{"compound": "NiAs-type IrSn", "space_group": "P63/mmc", "system": "+0.5% biaxial strain in the (11-20) plane", "method": "hybrid DFT (HSE06)", "atomic volume [Å^3/atom]": 19.3, "experimental value": "unstrained IrSn (P63/mmc): volume = 19.05 Å³/atom (diffraction)"}
{"compound": "BaMgPt2Zn", "space_group": "I-4m2", "method": "DFT (r2SCAN)", "ρ0λ along c [10⁻¹⁶ Ω m²]": 20.63}
{"compound": "fluorite CaF2", "system": "started as Immm", "method": "DFT (LDA)", "energy difference ΔE with respect to the fluorite structure [meV atom⁻¹]": 0.000}
{"compound": "KLiHgTe2", "space_group": "I-4m2", "method": "hybrid DFT (HSE06)", "computed VBM–CBM gap [eV]": 1.34}
{"compound": "YScIn2N4", "space_group": "P4mm", "system": "-2% uniaxial strain along [001]", "method": "hybrid DFT (HSE06)", "computed VBM–CBM gap [eV]": 1.53}
{"compound": "Ta2VN3", "space_group": "Amm2", "method": "DFT (r2SCAN)", "N(E) within ~0.2 eV of EF [states/eV per atom]": 0.070}
{"compound": "Cu2ZnGeSe4", "space_group": "I-4", "method": "hybrid DFT (HSE06)", "atomic volume [Å^3/atom]": 22.1, "experimental value": "Cu2ZnGeSe4 (I-42m): volume = 21.73 Å³/atom (diffraction)"}
{"compound": "ZnAu", "space_group": "R-3m", "system": "2 + 2 superlattice", "method": "r2SCAN-L", "N(E) within ~0.4 eV of EF [states/eV per atom]": 0.294}
{"compound": "CaZnHgF6", "space_group": "Imm2", "method": "hybrid DFT (HSE06)", "remark": "doubtful: it includes the strain energy of another functional's geometry", "enthalpy of formation [eV atom⁻¹]": -2.61}
{"compound": "YZrSb", "space_group": "P4/nmm", "method": "hybrid DFT (HSE06)", "remark": "without LO-TO splitting", "highest phonon wavenumber at q = 0 (without LO–TO splitting) [1/cm]": 240}
{"compound": "ordered Ge0.125Si0.875", "space_group": "Cmm2", "method": "DFT-PBEsol", "bulk modulus [GPa]": 83}
{"compound": "ordered In0.4Ga0.2Al0.4N", "space_group": "I-4m2", "method": "DFT (r2SCAN)", "C13 [GPa]": 143.9, "C33 [GPa]": 240.0, "C44 [GPa]": 121.5, "Poisson's ratio (Hill)": 0.286, "Vickers hardness HV from an empirical formula [GPa]": 13.29, "vL (polycrystal) [km/s]": 7.237}